Computed values

- PdCd3 (Pm-3m), uniaxial strain ∥ [001]: +1.5%: PET-OMAD-S (machine-learned potential) (remark: without LO-TO splitting) top optical phonon 171 cm⁻¹
- rutile VO2, at p = 3 GPa: r²SCAN net moment 0.33 μB per atom
- ZrN (P63/mmc), constrained to the NbN lattice: AM05 (remark: doubtful) mean Fermi velocity 5.386 10⁵ m/s
- 1T-TiSe2 (P-3m1): GGA-PBEsol density of states within about 0.2 eV of the Fermi level 0.321 states/eV per atom, mean Fermi velocity 4.254 10⁵ m/s
- MnSn (P213): rev-vdW-DF2 density of states within about 0.2 eV of the Fermi level 0.593 states/eV per atom, spin polarisation near the Fermi level -32.35 %, largest spin moment on one atom 2.387 μB
- SrNiBi4 (Pmma): GGA-PBE largest spin moment on one atom 0.000 μB
- Ti4AgCu3 (Amm2), +1% isotropic strain within the (001) plane: EAM (force field) (remark: doubtful: it relaxed to a cell whose proportions differ from the given one's by over 8%) energy relative to the unstrained cell 0.278 meV/atom, mean in-plane stress, positive in tension 0.306 GPa
- InGaCuO4 (R3m), +1.5% uniaxial strain along [11-20], other dimensions held: r2SCAN+D4 net moment 0.14 μB per atom
- CsCl-type ZrRu, at p = 5 GPa: PET-OMAD-S (machine-learned potential) (remark: without LO-TO splitting) top optical phonon 193 cm⁻¹
- Sn2SSe, sheet, on the lattice of Ge2SSe: HSE06@PBE (remark: doubtful) ionization potential 4.53 eV
- B2NP (R3m), +3% isotropic strain within the (0001) plane: GFN1-xTB (tight binding) energy relative to the unstrained cell 22.74 meV/atom, mean in-plane stress, positive in tension 13.29 GPa
- PdNi7Ge4Si4 (Pm), (001) plane strained biaxially by +2.25%, remaining dimensions unchanged: GGA-PBE density of states within about 0.4 eV of the Fermi level 0.347 states/eV per atom, energy relative to the unstrained cell 12.31 meV/atom, mean in-plane stress, positive in tension 6.130 GPa
- Mn6In2CN (P4/mmm), (001) plane strained biaxially by -1.5%, remaining dimensions unchanged: GGA-PBEsol (remark: doubtful) energy relative to the unstrained cell 9.999 meV/atom
- Mn3VTaO9 (P21): PBE+U net moment 0.93 μB per atom
- FeCoSi4 (R-3m): r²SCAN density of states within about 0.2 eV of the Fermi level 0.552 states/eV per atom
- Al4P3Sb (Cm), +2.4% [010]/[001] shear strain: r²SCAN mean electron mass 0.33 electron masses
- antifluorite Li2O: GGA-PBEsol (remark: without LO-TO splitting) top optical phonon 539 cm⁻¹ [experiment: highest zone-centre phonon 520 cm⁻¹ (antifluorite, powder, Raman spectroscopy)]
- LaLuNb2O8 (C2): LDA mean distance from the Lu site to its 8 nearest neighbours 2.314 Å
- Mn2SeTe, isolated sheet: GGA-PBEsol net moment 0.70 μB per atom
- TaRh2CuAl8 (Cmmm): GGA-PBE density of states within about 0.4 eV of the Fermi level 0.405 states/eV per atom
- HfN (Fm-3m), constrained to the TiN lattice: GGA-PBE elastic constant C44 142.6 GPa, Poisson's ratio (Hill average) 0.309, longitudinal speed of sound in a polycrystal 7.471 km/s, transverse speed of sound in a polycrystal 3.926 km/s, elastic Debye temperature 615.4 K [experiment: unstrained HfN (NaCl type, Fm-3m): Debye temperature 291 K (298 K, diffraction, X-ray Debye-Waller factors); unstrained HfN (cubic, Fm-3m): Poisson's ratio 0.25]
- MgCd3S4 (R3m): GGA-PBE hole mass (harmonic mean over directions) 0.415 m_e
- TaNbC2 (P-6), +2.4% isotropic strain within the (0001) plane: PET-OMat-S (machine-learned potential) volume 12.8 Å³ per atom
- SrCaMoWO8 (I-4), +2% biaxial strain in the (001) plane: HSE06@PBE calculated smallest direct gap 5.562 eV
- rock-salt CdTe (Fm-3m): GGA-PBE volume 28.8 Å³ per atom [experiment: CdTe (F-43m): volume 34.01 Å³/atom (diffraction)]
- Bi3InS3Se3 (R3m), -2% isotropic strain within the (001) plane: PBE+D3(BJ) calculated smallest direct gap 0.611 eV
- trigonal Se (P3221), uniaxial strain ∥ [1-100]: -3%: PET-OMAD-S+D3(BJ) (machine-learned potential) lowest optical phonon at the zone centre (negative if imaginary) 135.9 cm⁻¹
- MoP (P63/mmc): LDA density of states within about 0.2 eV of the Fermi level 0.429 states/eV per atom
- MoCo9 (P-6m2): PET-OMat-S (machine-learned potential) volume 11.4 Å³ per atom
- Nb2CN (C2/m), +4.5% [100] uniaxial strain, lateral dimensions fixed: PET-MAD-S 1.6 (machine-learned potential) energy relative to the unstrained cell 29.83 meV/atom, uniaxial stress, positive in tension 17.71 GPa
- Mg2PCl (P-6m2): r²SCAN density 2.124 g/cm³, mean distance to the nearest neighbour 2.583 Å, lattice constant a 4.483 Å, lattice constant c 5.167 Å, mean distance from the Mg site to its first shell of neighbours 2.585 Å
- CaFe2PAs (I4mm), uniaxial strain ∥ [100]: -2%: LDA volume 14.3 Å³ per atom